Compound	Space group	Case	lab value	Theory	Remark	Result
Pb3SnTi2O9	Cm	-	-	r2SCAN meta-GGA	doubtful	electron effective mass m* 1.63 m0
rhombohedral SnSiO4	R-3m, rhombohedral	-	-	MACE-MPA-0 (machine-learned potential)	-	polycrystalline shear modulus in the Voigt-Reuss-Hill approximation 17.25 GPa; Hill-averaged Young's modulus 48.66 GPa; C11 119.0 GPa; C12 60.00 GPa; C13 70.82 GPa; C33 210.4 GPa
2H-SiC	P6_3mc, hexagonal	at 10 GPa	SiC (P63mc) at ambient pressure: volume = 10.34 Å³/atom (diffraction)	GFN1-xTB (tight binding)	-	volume per atom 10.8 Å^3/atom
orthorhombic Ge3Si5	Cmm2, orthorhombic	at 6 GPa	-	Tersoff (force field)	-	lowest Γ-point phonon frequency excluding acoustic modes (imaginary reported as negative) 173.3 cm⁻¹
monoclinic CoRuGeSi	P2_1, monoclinic	on the lattice of CoNiGeSi	-	DFT (PBE)	-	magnetic moment per atom 0.20 Bohr magnetons per atom
TaTiSi2	Cmmm	-3% biaxial strain in the (001) plane	-	DFT (PBEsol)	-	lattice parameter along the a axis 3.432 Å; b-axis lattice constant 4.358 Å; length of lattice vector c 7.732 Å; ρ_calc 8.183 g cm⁻³; mean nearest-neighbour distance 2.566 Å; shortest Ti nearest-neighbour distance 2.548 Å
hexagonal ZrSSe	P6_3mc, hexagonal	-	-	LDA+SOC	doubtful	density of states N(E) averaged over approximately E_F ± 0.2 eV 0.236 states/eV per atom
Nb2AsP	Imm2	+2% uniaxial strain along [001], other dimensions held	-	DFT (PBE)	-	mean nearest-neighbour distance 2.589 Å; shortest As nearest-neighbour distance 2.593 Å; longest As–X distance (X = first-shell neighbor) 2.670 Å
MgN2	I4/mmm	-	-	DFT (PBEsol)	without LO-TO splitting	highest Γ-point phonon frequency 1505 cm⁻¹
Hf2ZrTiO8	I-4	+1.2% biaxial strain in the (100) plane	-	HSE06 hybrid DFT	-	calculated E_g (direct) 5.290 eV
antiperovskite Cr3PtN	-	+3.6% biaxial strain in the (111) plane	-	rSCAN	-	density of states N(E) averaged over approximately E_F ± 0.2 eV 1.054 states/eV per atom; spin polarisation in the vicinity of the Fermi level 44.72 %; largest local spin magnetic moment μ_spin 2.229 Bohr magnetons
rhombohedral Al2NP	R3m, rhombohedral	-	-	DFT-LDA	-	volume per atom 14.7 Å^3/atom
Zr2Sn3Se10	C2/m	+1% biaxial strain in the (100) plane	-	PBE+D3(BJ)	-	volume per atom 25.5 Å^3/atom
cubic Mg	Fm-3m, cubic	-	Mg (P63/mmc): Poisson's ratio = 0.29 (polycrystal, 295 K), Debye temperature = 396 K (calorimetric, low-temperature specific heat); Mg (hcp, P63/mmc): longitudinal speed of sound = 5.78 km/s; Mg (phase not stated): transverse speed of sound = 3.05 km/s (polycrystal, drawn and annealed)	DFT (PBE)	-	C44 24.14 GPa; ν_H 0.313; polycrystalline longitudinal sound velocity 5.662 km s⁻¹; isotropic aggregate V_S 2.954 km s⁻¹; elastic-constant Debye temperature T_D 346.1 K
TaNbO4	Cmmm	at 10 GPa	-	DFT (PBE)	-	density of states N(E) averaged over approximately E_F ± 0.2 eV 0.456 states/eV per atom
hexagonal La2O3	P-3m1, trigonal	+1% biaxial strain in the (0001) plane	unstrained La2O3 (hexagonal, P-3m1): band gap = 5.8 eV	GW (G₀W₀@PBE)	-	calculated band gap E_g 5.34 eV